According to PBE0@PBE, InAlBN3 (Cmcm) has a calculated Eg of 2.97 eV.
At the LDA level, WMoSeTe2S (P3m1) (remark: doubtful) shows a CBM effective mass of 0.54 m₀.
According to PBEsol, TaNb3P4 (C2) (+2.25% [100] uniaxial strain) has a calculated Eg of 0.00 eV.
At the PBEsol level, GeSi4C (Cm) shows a lattice parameter a of 12.05 angstrom, a lattice constant b of 3.562 angstrom, a c of 5.136 angstrom, a density of 3.275 g/cc, a nearest-neighbor distance averaged over all atoms of 2.082 angstrom and a β (conventional cell) of 115.0 °.
At the PBEsol level, MnP-type IrSi (Pnma) shows a volume of 14.0 Å^3/atom. In experiments on it, the volume is 13.99 Å³/atom (diffraction).
According to MACE-MPA-0 (machine-learned potential), GeSiO4 (C2) has a volume of 16.5 Å^3/atom.
According to PBE, hexagonal Laves phase NbFe2 (moments aligned ferromagnetically) has a calculated Eg of 0.00 eV.
According to PBE, Sr2ZrSnO6 (P4/mcc) has a ΔEf of -2.74 eV per atom.